Simulation summary

CrIBr2 (C2), spins alternating (100) planes; HSE12; largest spin moment on one atom 3.082 μB
InAl4P4As (Imm2); PBEsol; formation energy -0.47 eV per atom
InGa₃N₂As₂ (Pm); MACE-MPA-0 (machine-learned potential); bulk modulus 67 GPa
Au₈NbTa (P4/m); MACE-MPA-0 (machine-learned potential) (remark: without LO-TO splitting); highest zone-center phonon frequency 150 cm⁻¹
Bi3S3Se2 (I4/mmm); LDA (remark: doubtful: this method may have relaxed the cell to another structure than the given one); volume 23.7 Å³ per atom
WPt4 (I4/m), +2.4% biaxial strain in the (110) plane, other dimensions held; OFR2; density of states within about 0.2 eV of the Fermi level 0.908 states/eV per atom
Zn₂Cu₂Mg₃P₄ (P3̄m1); AM05 (remark: doubtful: it includes the strain energy of another functional's geometry); formation energy -0.34 eV per atom
CsMnI3 (Pm-3m); PBEsol+U; net magnetic moment 0.00 μB per atom
C₁₈H₁₀F₂N₂O₄ (P1̄), P = 2 GPa; r2SCAN+D3(BJ); lattice constant a 3.809 Å; lattice constant b 8.102 Å; lattice constant c 10.90 Å; density 1.827 g/cm³; mean distance to the nearest neighbour 1.172 Å; change in volume -8.926 %
RhRuTi₆ (I4/mmm); PBEsol; calculated band gap 0.00 eV
NbCdZnN₃ (Cm); SevenNet-0+D3(BJ) (machine-learned potential); lowest optical phonon at the zone centre (negative if imaginary) 49.97 cm⁻¹
CdHgBeTe3 (I4mm), at 1 GPa; BLYP; density of states within about 0.2 eV of the Fermi level 0.400 states/eV per atom
wurtzstannite CZTS, +1.2% (010) biaxial strain; PBEsol; volume 19.7 Å³ per atom [expt.: unstrained Cu2ZnSnS4 (I-4): volume 20.02 Å³/atom (293 K, diffraction)]
NiAs-type barium oxide, under biaxial strain of -2.4% in the (112̄0) plane, other dimensions fixed; GW (G₀W₀@PBEsol); onset of strong absorption (10 per μm) 4.929 eV; reflectance at 589 nm 12.13 %; refractive index at 589 nm 2.069; extinction coefficient at 589 nm 0.000; refractive index at 193 nm 2.353; extinction coefficient at 193 nm 0.816 [expt.: unstrained BaO (Fm-3m): refractive index 1.9 (at 589 nm)]
SnPb₃Te₄ (C2/m), under biaxial strain of +1% in the (001) plane, other dimensions fixed; PBEsol (remark: doubtful); mean electron effective mass 0.12 electron masses
orthorhombic neptunium; HSE06; calculated band gap 0.00 eV [expt.: band gap 0 eV (a metal, no gap)]
HgCdSSe (Pmm2); PET-OMat-S (machine-learned potential); volume 28.4 Å³ per atom
CuAgSe₂ (P2₁/c); r2SCAN; formation energy -0.12 eV per atom
C₁₀H₁₀FeN₄O₁₀ (P1̄), P = 1.5 GPa; LDA+U; net magnetic moment 0.11 μB per atom
MgHg₃S₄ (Amm2); r2SCAN; volume 25.2 Å³ per atom
Zn2AgS4 (Fd-3m); SCAN; density of states within about 0.4 eV of the Fermi level 0.840 states/eV per atom
InMgAsSe (R3m); SevenNet-0 (machine-learned potential); lowest optical phonon at the zone centre (negative if imaginary) 54.19 cm⁻¹
C₈H₈OSe₂ (P1̄); r2SCAN+rVV10; calculated band gap 1.91 eV
CuInSe₂ (copper indium diselenide) (R3̄m); MACE-MPA-0 (machine-learned potential); volume 20.8 Å³ per atom [expt.: CuInSe2 (I-42d): volume 24.26 Å³/atom (diffraction)]
ErCsO₂ (R3̄m); r2SCAN; largest spin moment on one atom 2.858 μB
CV₂ (P3̄m1), +2% (112̄0) biaxial strain; PBEsol+DMFT; largest lasting moment of a d shell in the paramagnet 0.109 μB; largest instantaneous moment of a d shell 1.778 μB; mass enhancement of the quasiparticles 1.222
Al₂MoTa₂W₃ (Pm); PBEsol; density of states within about 0.2 eV of the Fermi level 0.543 states/eV per atom
SnSiO₄ (P312), -1.5% (0001) biaxial strain; PBEsol (remark: doubtful: the cell's symmetry or starting geometry may have kept it from a lower structure); hole mass (harmonic mean over directions) 1.482 m_e; energy relative to the unstrained cell 4.644 meV/atom; mean in-plane stress, positive in tension -2.348 GPa
Al₃Ga₂O₈ (C2/m); PBEsol; volume 9.8 Å³ per atom
Pb₅In₇ (Pmm2), +2.25% (001) biaxial strain; r2SCAN+SOC; volume 28.9 Å³ per atom
ZnPb₃Se₄ (R3̄m); r2SCAN; mean electron effective mass 0.22 electron masses
Cu2InSn (Pmc21); PET-OMat-S (machine-learned potential); shear modulus (Hill average) 23.14 GPa; Young's modulus (Hill average) 62.79 GPa; energy relative to the Pmmn structure 21.20 meV/atom; Poisson's ratio (Hill average) 0.356; longitudinal speed of sound in a polycrystal 3.568 km/s; transverse speed of sound in a polycrystal 1.685 km/s